First-principles data

crystal  symmetry  case  theory  remark  result  experiment
Ni2CuSe6  C2/m  -  HSE03  -  near-Fermi-level density of states (DOS, window half-width ≈ 0.2 eV) 0.375 states/eV per atom  -
U2Hf  No. 191  -  WC  -  near-Fermi-level density of states (DOS, window half-width ≈ 0.2 eV) 1.886 states/eV per atom; average electron speed at the Fermi level 2.023 10⁵ m/s  -
In2Ga3As2Bi3  Imm2  +1.5% biaxial strain in the (001) plane  r²SCAN  -  near-Fermi-level density of states (DOS, window half-width ≈ 0.2 eV) 0.063 states/eV per atom; elastic strain energy 2.781 meV per atom; average in-plane stress (tensile positive) 0.996 GPa  -
NpCo2Ge2  No. 139  -  PBEsol+U  -  near-Fermi-level density of states (DOS, window half-width ≈ 0.2 eV) 1.909 states/eV per atom; degree of spin polarisation around E_F 71.40 %; maximum local spin moment 3.375 μ_B  -
Sr2Pd3MgBi4  P-4m2  -  LDA+SOC  doubtful  near-Fermi-level density of states (DOS, window half-width ≈ 0.2 eV) 0.359 states/eV per atom  -
Pd2PtC2  C2  -1.5% biaxial strain in the (010) plane  GGA-PBEsol  -  near-Fermi-level density of states (DOS, window half-width ≈ 0.2 eV) 0.425 states/eV per atom; elastic strain energy 3.096 meV per atom; average in-plane stress (tensile positive) -2.881 GPa  -
CuBi  No. 51  -  rev-vdW-DF2  -  near-Fermi-level density of states (DOS, window half-width ≈ 0.2 eV) 0.352 states/eV per atom  -
TiTaFeCo  No. 216  -2% (001) biaxial strain  r²SCAN+SOC  -  near-Fermi-level density of states (DOS, window half-width ≈ 0.2 eV) 0.620 states/eV per atom; maximum local spin moment 1.314 μ_B; maximum on-site orbital magnetic moment (absolute value) 0.055 μ_B  -
Ti2SnS3Se3  P3m1  -1% uniaxial strain along [1-100]  rev-vdW-DF2  -  near-Fermi-level density of states (DOS, window half-width ≈ 0.2 eV) 0.203 states/eV per atom; elastic strain energy 0.835 meV per atom; uniaxial stress (tension positive) -1.101 GPa  -
Ta2Ag2C  No. 166  -  HSE  -  near-Fermi-level density of states (DOS, window half-width ≈ 0.2 eV) 0.428 states/eV per atom; Hill-averaged shear modulus G_H 38.87 GPa; Young's modulus (Voigt–Reuss–Hill average) 107.4 GPa; elastic constant C11 240.0 GPa; elastic constant C12 156.2 GPa; elastic constant C13 96.12 GPa  -
Co3Ni2  No. 123  +1.5% (110) biaxial strain  HSE  -  near-Fermi-level density of states (DOS, window half-width ≈ 0.2 eV) 0.412 states/eV per atom; degree of spin polarisation around E_F -50.68 %; maximum local spin moment 2.132 μ_B  -
LaCoPtSi2  No. 129  ferromagnetic  GGA-PBEsol  -  near-Fermi-level density of states (DOS, window half-width ≈ 0.2 eV) 0.571 states/eV per atom; degree of spin polarisation around E_F 14.44 %; maximum local spin moment 0.481 μ_B  -
SnTe2  No. 186  -2% (0001) biaxial strain  r²SCAN-L  -  near-Fermi-level density of states (DOS, window half-width ≈ 0.2 eV) 0.376 states/eV per atom  -
SnGeSe  P4/nmm  -  WC  -  near-Fermi-level density of states (DOS, window half-width ≈ 0.2 eV) 0.334 states/eV per atom  -
monteponite (CdO)  -  -3% uniaxial deformation along [001]  WC+SOC  -  near-Fermi-level density of states (DOS, window half-width ≈ 0.2 eV) 0.163 states/eV per atom; average electron speed at the Fermi level 2.358 10⁵ m/s  -
Au2AgCo2Zn2  No. 12  -  GGA-PBEsol  doubtful: it relaxed to a cell whose proportions differ from the given one's by over 8%  near-Fermi-level density of states (DOS, window half-width ≈ 0.2 eV) 0.776 states/eV per atom; degree of spin polarisation around E_F -53.55 %; maximum local spin moment 1.424 μ_B  -
In4AlN3As2  Cm  -1% uniaxial strain along [010]  LDA  -  near-Fermi-level density of states (DOS, window half-width ≈ 0.2 eV) 0.095 states/eV per atom  -
Pt4Zn3Al  No. 139  -  TM  -  near-Fermi-level density of states (DOS, window half-width ≈ 0.2 eV) 0.215 states/eV per atom  -
Ge2Zn2STe3  No. 123  -  LDA  -  near-Fermi-level density of states (DOS, window half-width ≈ 0.2 eV) 0.261 states/eV per atom  -
Ti2NbSb  No. 40  -  OFR2  -  near-Fermi-level density of states (DOS, window half-width ≈ 0.2 eV) 1.398 states/eV per atom  -
Zr5Zn4Al  No. 123  -  HSE  doubtful: it relaxed to a cell whose proportions differ from the given one's by over 8%  near-Fermi-level density of states (DOS, window half-width ≈ 0.2 eV) 0.387 states/eV per atom; Hill-averaged shear modulus G_H 44.23 GPa; Young's modulus (Voigt–Reuss–Hill average) 117.1 GPa; elastic constant C11 138.8 GPa; elastic constant C12 91.70 GPa; elastic constant C13 100.9 GPa  -
Nb7Ge  I4/mmm  -  r²SCAN+rVV10  -  near-Fermi-level density of states (DOS, window half-width ≈ 0.2 eV) 1.102 states/eV per atom  -
Mo4WAl  No. 12  +1% (001) biaxial strain  r²SCAN  -  near-Fermi-level density of states (DOS, window half-width ≈ 0.2 eV) 0.531 states/eV per atom; elastic strain energy 4.249 meV per atom; average in-plane stress (tensile positive) 4.269 GPa  -
IrGe  No. 186  -  LDA  -  near-Fermi-level density of states (DOS, window half-width ≈ 0.2 eV) 0.537 states/eV per atom; average electron speed at the Fermi level 5.736 10⁵ m/s; energy difference ΔE with respect to the Pnma phase 652.1 meV per atom  -
Ag4SnBi  F-43m  -  r²SCAN+SOC  -  near-Fermi-level density of states (DOS, window half-width ≈ 0.2 eV) 0.383 states/eV per atom  -
Hf3SSe3Te2  Cm  -  rev-vdW-DF2  -  near-Fermi-level density of states (DOS, window half-width ≈ 0.2 eV) 0.130 states/eV per atom  -
Ge6Si3C  R3m  +1.2% biaxial strain in the (0001) plane  vdW-DF  -  near-Fermi-level density of states (DOS, window half-width ≈ 0.2 eV) 0.059 states/eV per atom  -
Fe6PtPdIr2  P4mm  -  LDA  not the ground state  near-Fermi-level density of states (DOS, window half-width ≈ 0.2 eV) 1.211 states/eV per atom; degree of spin polarisation around E_F -4.78 %; maximum local spin moment 2.540 μ_B  -
HfCuSi  No. 194  -  HSE  -  near-Fermi-level density of states (DOS, window half-width ≈ 0.2 eV) 0.277 states/eV per atom  -
HfWMn4  No. 216  +1.5% uniaxial deformation along [111]  OFR2  doubtful: the average over energy may be far from the value at the Fermi level itself, and can even change the other way  near-Fermi-level density of states (DOS, window half-width ≈ 0.2 eV) 1.565 states/eV per atom  -
NaCl-type ErP  -  +3.6% (110) biaxial strain  WC  not the ground state; doubtful: the run may have ended in a false, metastable or unconverged electronic or spin state  near-Fermi-level density of states (DOS, window half-width ≈ 0.2 eV) 8.492 states/eV per atom; average electron speed at the Fermi level 0.352 10⁵ m/s; degree of spin polarisation around E_F -96.05 %; maximum local spin moment 2.660 μ_B  unstrained ErP (Fm-3m): ordered moment 5.7 μB (powder, for Er, neutron diffraction)
LuFeSi  P-62m  -  GGA-PBEsol  -  near-Fermi-level density of states (DOS, window half-width ≈ 0.2 eV) 1.100 states/eV per atom; degree of spin polarisation around E_F -55.33 %; Hill-averaged shear modulus G_H 58.37 GPa; Young's modulus (Voigt–Reuss–Hill average) 147.5 GPa; maximum local spin moment 1.707 μ_B; energy difference ΔE with respect to the Pnma phase 106.6 meV per atom  -